Simulation summary

| crystal | symmetry | system | functional | remark | cell volume per atom [Å^3/atom] | lab value |
|---|---|---|---|---|---|---|
| diamond cubic tin | - | at 6 gigapascals | GFN1-xTB (tight binding) | - | 31.6 | Sn (Fd-3m) at ambient pressure: volume 34.19 Å³/atom (diffraction) |
| rutile germanium dioxide | - | at 12 gigapascals | PET-OMAD-S (machine-learned potential) | - | 9.0 | GeO2 (P42/mnm) at ambient pressure: volume 9.20 Å³/atom (diffraction) |
| fluorite cadmium fluoride | Fm$\bar{3}$m | at 10 gigapascals | PET-OMAD-S (machine-learned potential) | - | 12.1 | CdF2 (Fm-3m) at ambient pressure: volume 13.03 Å³/atom (diffraction) |
| tetragonal lanthanum ruthenium silicide (LaRu$_{2}$Si$_{2}$) | I4/mmm | - | r2SCAN | - | 17.9 | - |
| TaRu3 | Pm-3m | - | LDA | - | 14.0 | - |
| AlB2-type TaB2 | P6/mmm | - | PBEsol | - | 9.0 | volume 8.90 Å³/atom (diffraction) |
| trigonal B$_{3}$AlN$_{4}$ | P3m1 | - | PBEsol | - | 7.0 | - |
| tetragonal ordered Si$_{0.5}$Ge$_{0.25}$Sn$_{0.25}$ | P$\bar{4}$m2 | +2% isotropic strain within the (001) plane | WC | - | 25.1 | - |
| hexagonal nickel trialuminide | P$\bar{6}$m2 | - | EAM (force field) | doubtful: it relaxed to a cell whose proportions differ from the given one's by over 8% | 15.4 | - |
| B2 HgLa | - | - | PBE | - | 30.2 | volume 28.25 Å³/atom (diffraction) |
| zinc-blende gallium arsenide | F$\bar{4}$3m | at 8 gigapascals | Tersoff (force field) | - | 20.7 | GaAs (F-43m) at ambient pressure: volume 22.59 Å³/atom (diffraction) |
| tetragonal W$_{2}$Mo intermetallic | I4/mmm | - | PBE+SOC | - | 15.9 | - |
| Ga2NAs | P-4m2 | - | PBEsol | - | 16.4 | - |
| cubic ZrCu$_{2}$In intermetallic | Fm$\bar{3}$m | - | PET-OMAD-S (machine-learned potential) | - | 15.9 | volume 16.15 Å³/atom (diffraction) |
| A15 Nb3Sn | Pm-3n | - | revPBE | - | 19.2 | volume 18.33 Å³/atom (diffraction) |
| villiaumite (sodium fluoride) | - | at 1.5 gigapascals | r2SCAN+rVV10 | - | 11.5 | NaF (Fm-3m) at ambient pressure: volume 12.49 Å³/atom (341 K, diffraction) |
| galena (lead sulfide) | Fm$\bar{3}$m | +2% isotropic strain within the (001) plane | PBEsol | - | 26.6 | unstrained PbS (Fm-3m): volume 26.06 Å³/atom (250 K, diffraction) |
| tetragonal Ge$_{2}$Si | I4$_{1}$/amd | +3% isotropic strain within the (001) plane | LAK | - | 23.7 | - |
| tetragonal thallium bismuth selenide | I4/mcm | - | PET-OMAD-S (machine-learned potential) | - | 28.4 | - |
| cubic titanium carbide | - | - | PBEsol | - | 9.9 | volume 10.13 Å³/atom (diffraction) |
| orthorhombic ordered Ga$_{0.5}$Al$_{0.5}$P$_{0.5}$Sb$_{0.5}$ | Pmm2 | -3.6% strain applied along the [010] axis | PBEsol | - | 23.8 | - |
| tetragonal ordered Mg$_{0.5}$Zn$_{0.5}$O | P$\bar{4}$m2 | +2% isotropic strain within the (100) plane | PBEsol | - | 12.1 | - |
| O3-type sodium cobalt oxide | - | - | PBEsol | - | 9.3 | - |
| cubic ordered Zn$_{0.75}$Cd$_{0.25}$Se | P$\bar{4}$3m | - | PBE | - | 25.0 | - |